First-principles data

r²SCAN+rVV10 gives ZrHfO4 in I-4m2, tetragonal (cell parameters taken from ZrTiO4) a CBM effective mass of 0.58 m_0.
PET-OMat-S (machine-learned potential) gives CuRhAl2 in P4/mmm, tetragonal an atomic volume of 13.4 Å^3/atom.
DFT-LDA predicts that Al3NP2 in P3m1, trigonal has a lowest optical-branch frequency at the BZ center (negative for an imaginary mode) of 92.04 cm-1.
SCAN gives L12 Ni3Ge in Pm-3m (at 2 GPa) a Fermi-surface average of v_F of 1.694 10⁵ m/s.
r2SCAN meta-GGA gives HfO2 in Pbcn, orthorhombic (at 6 GPa) a hole effective mass (harmonic mean over directions) of 2.449 m_0.
PET-OMat-S (machine-learned potential) predicts that Sr2Mn2SiGe in Pmm2, orthorhombic has a B_0 of 37 GPa.
DFT (PBE) gives SnSi4C5 in Imm2, orthorhombic (under biaxial strain of -4.5% in the (001) plane, other dimensions fixed) a mean nearest-neighbor separation of 1.859 Å, a distance from tin to the closest atom in its first coordination shell of 2.073 Å and a maximum first-shell bond length around tin of 2.102 Å.
In experiments on LiCl (Fm-3m), the band gap is 9.4 eV. r²SCAN+D4 predicts that rock-salt LiCl has a calculated band gap E_g of 7.39 eV.
DFT (PBEsol) gives RuCoNiSi6 in P3m1, trigonal an E_form of -0.47 eV/atom.
revPBE+D3(BJ) predicts that Ag2ClBr in R-3m (-1.5% biaxial strain in the (0001) plane) has an E(ε) − E(0) of 0.691 meV/atom and a ⟨σ_∥⟩ (tension positive) of -0.358 GPa.
GLLB-SC gives MgCd2ZnSe4 in I-4 (+2.4% biaxial strain in the (001) plane) a hole effective mass (harmonic mean over directions) of 0.354 m_0.
Stillinger-Weber (force field) gives Cd2Zn6S5Se3 in P3m1, trigonal ((11-20) biaxial strain, ε = +1%) an atomic volume of 22.3 Å^3/atom.
DFT (PBE) predicts that Ba2SrHf3O9 in P4mm, tetragonal (cell parameters taken from Ba2SrTi3O9) has a mean nearest-neighbor separation of 2.164 Å and a Hf-site bond distance averaged over the first neighbor shell of 2.002 Å.
Experimentally, unstrained SiC (3C, F-43m) has a smallest direct gap of 6.0 eV (298 K). HSE06@PBE gives moissanite-6H (SiC) ((0001) biaxial strain, ε = -1%) a calculated min. direct gap of 4.176 eV.
DFT (PBEsol) gives LiAsSe2 in C2/m, monoclinic (initial space group P-1) a D_calc of 4.847 g/cm^3, a mean nearest-neighbor separation of 2.493 Å, a unit-cell edge length a of 7.697 Å, a unit-cell edge length b of 7.680 Å, a c of 5.568 Å and a β angle of the conventional unit cell of 93.24 °.
rev-vdW-DF2 gives Sn3Se4Te2 in P-3m1, trigonal an atomic volume of 27.9 Å^3/atom.
DFT-LDA gives Ta6CN2 in P312 (-1.2% uniaxial strain along [0001]) a unit-cell edge length a of 5.292 Å, a c of 4.824 Å, a D_calc of 15.98 g/cm^3, a mean nearest-neighbor separation of 2.138 Å, a distance from tantalum to the closest atom in its first coordination shell of 2.136 Å and a maximum first-shell bond length around tantalum of 2.146 Å.
DFT (PBE) predicts that Ca2ScTaO6 in Pmm2, orthorhombic (cell parameters taken from Pb2ScTaO6) has a mean nearest-neighbor separation of 2.037 Å and a ⟨d⟩ from the Ca site to its 6 NNs of 2.560 Å.
WC gives Zr2HfCN2 in I4/mmm a DOS within ~0.2 eV of E_F of 0.264 states/eV per atom.
WC predicts that SiGe in P-6m2, hexagonal (under biaxial strain of -1.5% in the (10-10) plane, other dimensions fixed) (remark: doubtful: the gap is so narrow that the bands may be crossed or inverted) has a calculated min. direct gap of 0.397 eV.
r2SCAN meta-GGA gives Ta2NbC3 in Immm, orthorhombic an E_form of -0.73 eV/atom.
DFT (PBEsol) predicts that ZrSnO4 in Cmmm, orthorhombic (remark: without LO-TO splitting) has a highest Γ-point phonon frequency of 745 cm-1.
r2SCAN meta-GGA predicts that VHf2NbC4 in Pmmm, orthorhombic has a DOS within ~0.2 eV of E_F of 0.374 states/eV per atom.
r2SCAN meta-GGA predicts that ZrGeSi2O8 in Imm2 has a D_calc of 5.074 g/cm^3, a mean nearest-neighbor separation of 1.804 Å, a unit-cell edge length a of 6.121 Å, a unit-cell edge length b of 6.402 Å, a c of 5.814 Å and a ⟨d⟩ from the Zr site to its 6 NNs of 2.042 Å.
DFT (PBEsol) predicts that MoCrSi2 in P21, monoclinic ((100) biaxial strain, ε = +1.6%) has a DOS within ~0.2 eV of E_F of 0.931 states/eV per atom, an E(ε) − E(0) of 9.087 meV/atom and a ⟨σ_∥⟩ (tension positive) of 6.577 GPa.
DFT (PBE) gives PdPtCo2O4 in P2/m, monoclinic ((010) biaxial strain, ε = +0.75%) an E(ε) − E(0) of 1.609 meV/atom and a ⟨σ_∥⟩ (tension positive) of 3.437 GPa.
As measured, AlN (P63mc) has a bulk modulus of 211 GPa. r2SCAN meta-GGA gives cubic AlN in F-43m, cubic a B_0 of 213 GPa.
DFT (PBEsol) predicts that Cd2HgS2Se in Imm2, orthorhombic has a B_0 of 58 GPa.
In experiments on unstrained B (β-rhombohedral, R-3m), the hole mass is 1.8 m_e. DFT (PBEsol) predicts that α-B in R-3m (-0.8% biaxial strain in the (10-10) plane) has a hole effective mass (harmonic mean over directions) of 0.276 m_0, an E(ε) − E(0) of 1.690 meV/atom and a ⟨σ_∥⟩ (tension positive) of -4.636 GPa.
In the lab, NiO (Fm-3m) shows a volume of 9.12 Å³/atom (diffraction). MACE-MPA-0 (machine-learned potential) predicts that NiO in Fm-3m (remark: not the ground state) has an atomic volume of 9.6 Å^3/atom.
DFT-LDA gives NbW2Si6 in C222 (+2% uniaxial strain along [100]) a DOS within ~0.2 eV of E_F of 0.249 states/eV per atom.
optB88-vdW predicts that rhombohedral As (P = 2 GPa, initial space group C2/m) has an enthalpy with the Cmce phase taken as zero of -36.23 meV/atom.